Calculated properties

orthorhombic barium dihydride (BaH₂) (space group Pnma, orthorhombic)
functional: vdW-DF-cx
ΔH_f: -0.6 eV atom⁻¹
lab value: formation enthalpy = -190.1 kJ/mol (298.15 K, direct hydrogenation calorimetry of Ba)

monoclinic iodine chloride (ICl) (space group P2₁/c, monoclinic)
functional: DFT (LDA)
computed E_g: 1.4 eV

LiSrBO3 (space group P21/c), on the r2SCAN structure
functional: G0W0@r2SCAN
computed E_g: 7.5 eV
lab value: LiSrBO3 (P21/c): optical gap = 5.81 eV (powder, sol-gel phosphor host, Gd-doped samples studied, diffuse reflectance)

YNi2B2C (space group I4/mmm)
functional: r2SCAN+D4
bulk modulus: 199 GPa
lab value: bulk modulus = 180 GPa (body-centred tetragonal borocarbide, single crystal, resonant ultrasound spectroscopy)